Simulation summary

[r2SCAN+rVV10] GaLiZn4 (space group P2_1/m): volume = 14.1 Å³ per atom
[DFT (r2SCAN)] CuLi6Pt2 (space group R-3m): volume = 13.3 Å³ per atom
[DFT (r2SCAN)] CaMgGa4Te8 (space group P-4): volume = 34.5 Å³ per atom
[r2SCAN+rVV10] BiF5O3Zn3 (space group P2_1/m): volume = 11.9 Å³ per atom
[DFT (r2SCAN)] Mg2Rh2PtBi (space group P4/nmm): volume = 18.7 Å³ per atom
[DFT (r2SCAN)] NaSc3In2Se6 (space group Cmcm): volume = 24.9 Å³ per atom
[DFT (r2SCAN)] GeS18Ta2V7 (space group P-3m1): volume = 20.6 Å³ per atom
[DFT (r2SCAN)] ScSn2 (space group P6_222): volume = 23.5 Å³ per atom
[DFT (r2SCAN)] CoNi2Zn (space group P4/mmm): volume = 11.3 Å³ per atom
[DFT (r2SCAN)] O2Pr2Te (space group I4/mmm): volume = 21.9 Å³ per atom [expt.: volume = 21.16 Å³/atom (diffraction)]
[r2SCAN+rVV10] Ag (space group C2/m): volume = 18.3 Å³ per atom [expt.: Ag (Fm-3m): volume = 17.06 Å³/atom (diffraction)]
[r2SCAN+U+rVV10] Al2CoO4 (space group Fd-3m): volume = 9.5 Å³ per atom